Simulation summary

hexagonal LiO (P63/mmc) (-4.5% biaxial strain in the (10-10) plane, other dimensions held) was studied in PBEsol (remark: doubtful), where its hole effective mass mh* harmonically averaged over directions equals 1.803 m₀.

MoMn2Al5 (I4/mmm) was studied in PBEsol+DMFT, where its calculated VBM–CBM gap equals 0.00 eV.

In the lab, C8H5NiS5 (P21) at ambient pressure shows a volume of 14.36 Å³/atom (293 K, diffraction). Within rVV10, C8H5NiS5 (P21) (at 3 GPa) is found to have a volume of 12.1 Å3/atom.

Within HSE06, AgF4Li3Sr4Te4 (I-42m) (under uniaxial strain of -3% in the [110] direction, other dimensions fixed) is found to have a calculated smallest direct gap of 3.212 eV.

Within r²SCAN+rVV10, SnGeSe3 (P-31m) is found to have a bulk modulus of 31 GPa.

CdKS4TlZr (I222) was studied in TPSSh, where its calculated VBM–CBM gap equals 3.25 eV.

SrCaMgAl7 (P-4m2) (at 2 GPa) was studied in PBEsol, where its DOS within ~0.4 eV of EF equals 0.278 states/eV per atom.

B4NP2Sb (P3m1) was studied in r2SCAN, where its DOS within ~0.2 eV of EF equals 0.108 states/eV per atom.

Within LDA, SiS2-type BeI2 is found to have a hole effective mass mh* harmonically averaged over directions of 2.221 m₀.

Na4IrS4 (C2/m) was studied in PBEsol+SOC (remark: not the ground state), where its calculated VBM–CBM gap equals 0.00 eV.

Within r2SCAN, Au2CoInNi (P3m1) is found to have a DOS within ~0.2 eV of EF of 0.593 states/eV per atom, a spin polarisation in the vicinity of the Fermi level of -30.29 % and a max. atomic spin moment ms of 1.906 μB.

Within PBEsol, MgBeCd2Te4 (P3m1) is found to have a second-order elastic constant C13 of 28.95 GPa, a second-order elastic constant C33 of 85.45 GPa, a second-order elastic constant C44 of 12.27 GPa, a Hill-averaged Poisson ratio of 0.344, a vL (polycrystal) of 3.468 km/s and an isotropic aggregate VS of 1.692 km/s.